## stishovite (silica) in P4$_{2}$/mnm, (100) surface, 19.0 Å slab
HSE06@PBE results
calculated lowest direct band-gap energy E$_{dir}$: 6.392 eV
experiment: bulk SiO2 (P42/mnm): optical gap = 8.75 eV (single crystal, 290 K, optical absorption threshold)

## ordered Na$_{0.5}$Li$_{0.5}$TaO$_{3}$ in R3
PBEsol results
static relative permittivity: 17

## SnSi$_{5}$C$_{6}$ in Cm, neutral C vacancy (V$_\text{C}$) (site 5 of 6), 24 atoms per supercell
PBE results
average outward displacement of the defect's nearest neighbors: 0.022 Å
largest atomic shift in the host crystal: 0.158 Å

## TiSi$_{4}$C$_{5}$ in R3m, neutral antisite Ti on the Si sublattice (Ti$_\text{Si}$) (site 2 of 4), relative to the pure elements, supercell of 40 atoms
PBEsol results
energy of formation: 1.2 eV